DFT results

## Fe2CoNi in P4/mmm
PBE results
a-axis lattice constant: 2.908 Å
lattice parameter c: 5.440 Å
ρ_calc: 8.279 g/cm^3
mean distance to the closest neighbouring atom: 2.463 Å
shortest interatomic distance d_min: 2.462 Å

## Hf3Ni2Si3 in Cmcm, germanium-for-silicon substitution (next to 2 Ni), Ge doping level: 8.33%
PBEsol results
a-axis lattice constant: 3.812 Å
lattice parameter b: 9.775 Å
lattice parameter c: 12.82 Å
average distance from the impurity site to the 2 nearest atoms: 2.443 Å
relative change in volume per atom: 0.374 %

## Ge2BiSbTe5 in Cm
PBEsol results
a-axis lattice constant: 13.47 Å
lattice parameter b: 6.052 Å
lattice parameter c: 9.478 Å
ρ_calc: 6.709 g/cm^3
mean distance to the closest neighbouring atom: 2.853 Å
cell angle beta (conventional cell): 134.5 °

## InScGaAlO6 in R3, Mg substituting for In, 1 in 4
PBEsol results
a-axis lattice constant: 5.107 Å
lattice parameter c: 13.93 Å
average distance from the impurity site to the 6 nearest atoms: 2.143 Å
relative change in volume per atom: -0.957 %

## ordered Ga0.5Al0.5As in P2/m, germanium-for-arsenic substitution (next to 1 Al, 1 As and 2 Ga), 1 out of 16
r²SCAN results
a-axis lattice constant: 6.966 Å
lattice parameter b: 4.026 Å
lattice parameter c: 7.099 Å
average distance from the impurity site to the 4 nearest atoms: 2.455 Å
relative change in volume per atom: 0.018 %

## Li2AgSn in F-43m
PBE results
a-axis lattice constant: 6.590 Å
observed: a = 6.552 Å (diffraction)

## GaAlN2 in Cm
PBE results
a-axis lattice constant: 11.65 Å
lattice parameter b: 3.173 Å
lattice parameter c: 5.490 Å
ρ_calc: 4.626 g/cm^3
mean distance to the closest neighbouring atom: 1.918 Å
cell angle beta (conventional cell): 118.1 °

## Zn4S3Se in P3m1
PBEsol results
a-axis lattice constant: 3.832 Å
lattice parameter c: 12.56 Å

## A15 V3Si in Pm-3n, zinc-for-silicon substitution, Zn doping level: 12.5%
PBEsol results
a-axis lattice constant: 4.671 Å
average distance from the impurity site to the 12 nearest atoms: 2.657 Å
relative change in volume per atom: 0.503 %

## In, (111) film, film thickness ~10 Å
PBE results
a-axis lattice constant: 5.395 Å
mean distance to the closest neighbouring atom: 3.153 Å
vertical distance between the top and bottom atoms: 7.749 Å

## MoP2 in Cmc2_1
PBE results
a-axis lattice constant: 3.159 Å
lattice parameter b: 11.23 Å
lattice parameter c: 5.008 Å
observed: a = 3.13, b = 11.12 Å (single crystal, single-crystal X-ray diffraction, on the paper's own axes)

## ordered Ge1.5Si1.5N4 in R3, carbon-for-nitrogen substitution (next to 3 Si), 1 out of 16
r²SCAN results
a-axis lattice constant: 9.450 Å
lattice parameter c: 5.715 Å
average distance from the impurity site to the 3 nearest atoms: 1.869 Å
relative change in volume per atom: 1.255 %